Simulation summary

We ran r2SCAN+D3 on K3Ta2AsSe11 (Cc) and found that its calculated band-gap energy is 1.47 eV.
We ran r2SCANh on tetragonal CsPb2Br5 (I4/mcm) and found that its calculated band-gap energy is 4.01 eV. Measurements on CsPb2Br5 (I4/mcm) find an optical gap of 3.26 eV (tetragonal, powder, UV-visible absorption spectroscopy).
We ran HSE06 hybrid DFT on Na2In2GeS6 (Cc) and found that its calculated band-gap energy is 3.45 eV. As measured, it has a band gap of 3.17 eV (powder, 298 K, UV-vis diffuse reflectance).
When C (Fd-3m) (on the r2SCAN structure) is calculated with r2SCAN's gap plus its shift to 300 K, by r2SCAN's harmonic phonons, and in part a learned potential's expansion of a structure that it relaxed and DFT didn't, the calculated band-gap energy is 3.99 eV. Experiment gives C (Fd-3m) a band gap of 5.45 eV (diamond, 298 K).
When half-Heusler HfNiSn (F-43m) is calculated with B3LYP, the calculated band-gap energy is 0.94 eV. Experiment gives HfNiSn (F-43m) a band gap of 0.49 eV (roughly, above 200 K, from the activation of conduction, on a single crystal).
When Tl3AsSe3 (thallium arsenic selenide) (R3m) (structure relaxed with r2SCAN+rVV10) is calculated with LC-ωPBE, the calculated band-gap energy is 4.93 eV. Experimentally, Tl3AsSe3 (R3m) has a band gap of 1.3 eV.
We ran HSE06 hybrid DFT on K2Au2SnS4 (P-1) (structure relaxed with r2SCAN+rVV10) and found that its calculated band-gap energy is 2.67 eV. In experiments on it, the band gap is 2.75 eV (triclinic).
When Zn2MoO4(TeO3) (P2_1) (r²SCAN-relaxed geometry) is calculated with G₀W₀@r2SCAN, the calculated band-gap energy is 5.78 eV.